Simulation summary

GGA-PBE run on LiMg6GaO8 (P4/mmm, tetragonal), Ga(Mg)^{0} center (site 3 of 3), 32-atom supercell, elemental reference states finished: formation energy E_f = 4.0 eV
r²SCAN run on Mg2SSe (11-20) (R3m, rhombohedral), 4.1-Å-thick slab finished: E_vac − E_CBM = 3.0 eV
GGA-PBEsol run on TiVMnCo (110) (P4mm, tetragonal), 4.1-Å-thick slab (remark: doubtful: it includes the strain energy of another functional's geometry) finished: surface energy per unit area = 2.7 J/m²
GGA-PBEsol run on WMoC (P2_12_12, orthorhombic) (remark: without LO-TO splitting) finished: top zone-centre optical mode = 747 cm⁻¹
HSE06@PBE run on In2SeS (P3m1, trigonal), two-dimensional crystal, thickness of 4 layers (remark: doubtful) finished: E_vac − E_CBM = 5.0 eV
HSE06@PBE run on WZ gallium(III) arsenide (10-10), 10.3-Å-thick slab finished: theoretical minimum direct energy gap = 1.644 eV; vs observed: bulk GaAs (zincblende, F-43m): band gap 1.4 eV
HSE03 run on LiScO2 (lithium scandate) (I4_1/amd, tetragonal), V(O)^{0} center, 32-atom supercell finished: theoretical largest energy gap near the Fermi level = 3.310 eV, theoretical HOMO-LUMO gap = 1.643 eV
GGA-PBEsol run on CsTiBr3 (P63/mmc) finished: volume = 30 Å3/atom; vs observed: volume 32.27 Å³/atom (diffraction)
r²SCAN run on CaMg2Bi2 (0001) (P-3m1, trigonal), 7.6-Å-thick slab finished: ionization energy = 4.0 eV
GFN1-xTB (tight binding) run on zinc-blende aluminium phosphide finished: maximum zone-centre phonon frequency ω_max of the modelled cell = 369.6 cm⁻¹
DFT-LDA run on CuInSe2 (copper indium diselenide) (R3m, rhombohedral) finished: N(E) within ~0.4 eV of EF = 0.142 states/eV per atom
GGA-PBE run on CaFe2PAs (I4mm, tetragonal) finished: N(E) within ~0.4 eV of EF = 0.580 states/eV per atom
PET-OMat-S (machine-learned potential) run on ThCr2Si2-type BaPd2As2 (I4/mmm, tetragonal), Pt(Pd) center, on 1 of 10 sublattice sites finished: substitution energy = 0.1 eV
GGA-PBEsol run on NiO (nickel(II) oxide) (R-3m, rhombohedral), F(O) center, on 1 of 14 sublattice sites (remark: doubtful) finished: total spin moment per cell = 0.002 Bohr magnetons, largest atomic spin magnetic moment = 1.259 Bohr magnetons
LAK run on Cs2BrCl (11-20) (R-3m, rhombohedral), 7.5-Å-thick slab finished: ionization energy = 5.6 eV
r²SCAN+D3(BJ) run on Hf3ZrS5Se3 (Cm, monoclinic), Sc(Hf) center (next to 4 S and 2 Se), on 1 of 6 sublattice sites finished: unit-cell parameter a = 24.55 angstrom, unit-cell edge length b = 3.687 angstrom, unit-cell parameter c = 6.390 angstrom, average distance from the impurity site to the 6 nearest atoms = 2.607 angstrom, ΔV/V (per-atom volumes) = -1.218 %
LAK run on ZrV2W3Si3 (Amm2, orthorhombic) (remark: doubtful: it includes the strain energy of another functional's geometry) finished: ΔEf = -0.3 eV atom⁻¹
r²SCAN run on Ti4C3N (11-20) (R-3m, rhombohedral), 4.6-Å-thick slab finished: N(E) within ~0.2 eV of EF = 0.444 states/eV per atom
GGA-PBEsol run on NaH (sodium hydride) (Fm-3m, cubic), (001)-oriented surface, 12.0-Å-thick slab finished: theoretical minimum direct energy gap = 4.008 eV
HSE run on YSc2InN4 (I-4m2, tetragonal), V(Sc)^{0} center (site 1 of 2), -0.75% biaxial strain in the (001) plane, 40-atom supercell finished: theoretical largest energy gap near the Fermi level = 1.472 eV, theoretical HOMO-LUMO gap = 0.000 eV
r²SCAN run on CaI2 (calcium iodide) (Pnnm, orthorhombic), H(i)^{0} center, 24-atom supercell finished: total spin moment per cell = 1 Bohr magnetons
DFT-LDA run on BN (boron nitride) (P-6m2, hexagonal), two-dimensional crystal, thickness of 2 layers finished: cleavage energy Ecl = 0.2 J/m²
GGA-PBE run on ScAlN2, (11-20)-cut slab, roughly 9 Å in thickness, a {110} face of the cubic parent, outermost aluminum substituted with gallium finished: E_vac − E_CBM = 2.9 eV
r²SCAN run on In3GaSb3N (Pm, monoclinic) (remark: doubtful: it includes the strain energy of another functional's geometry) finished: formation energy referenced to the Pm phases of In3GaN4 and In3GaSb4 = 183.7 meV per atom